Simulation summary

| Crystal | Symmetry | System | measured | Method | Remark | Volume [Å³ per atom] |
|---|---|---|---|---|---|---|
| LuCo3CuC | P6/mmm | +0.8% uniaxial strain along [0001] | - | PET-OMat-S (machine-learned potential) | - | 12.0 |
| LaAuTiO$_4$ | P4/nmm | pressure: 9 GPa | - | DFT-PBEsol | - | 12.3 |
| ZrMoWO$_8$ | Cm | -0.75% axial strain in the [010] direction | - | DFT-PBEsol | - | 16.7 |
| Fe$_5$Si | P$\bar{3}$m1 | - | - | DFT-r2SCAN | - | 11.5 |
| Gd$_2$Cu$_2$In | P4/mbm | - | - | DFT-HSE06 | - | 22.2 |
| PdBr$_2$ | Pa$\bar{3}$ | - | PdBr2 (C2/c): volume = 27.39 Å³/atom (diffraction) | DFT-HSE06 | - | 22.4 |
| BaLa$_2$O$_4$ | Cmcm | - | - | MACE-MPA-0 (machine-learned potential) | - | 18.6 |
| CSe2 | P42/mnm | at 0.5 GPa | - | HSE06+D3 | - | 31.4 |
| LaPd$_4$Al$_3$ | C2/m | - | - | DFT-r2SCAN | - | 17.7 |
| BaLu$_2$PdO$_5$ | P4/mbm | - | - | DFT-r2SCAN | - | 13.4 |
| Zr$_5$CrN$_6$ | C2/m | - | - | PET-OMat-S (machine-learned potential) | not the ground state | 11.7 |
| cubic ZnO$_2$ | - | +3% axial strain in the [110] direction | - | PET-OMat-S+D3(BJ) (machine-learned potential) | - | 10.0 |
| TaNb2Cr4Mo | Pmmm | - | - | N12 | - | 14.2 |
| KOsBr$_6$ | R$\bar{3}$m | pressure: 1 GPa | - | DFT-HSE06 | - | 34.5 |
| BiTe | Fm-3m | - | volume = 33.85 Å³/atom (diffraction) | DFT-r2SCAN | - | 33.8 |
| Nb6ZnBi2 | P-62m | - | - | DFT-PBEsol | - | 19.1 |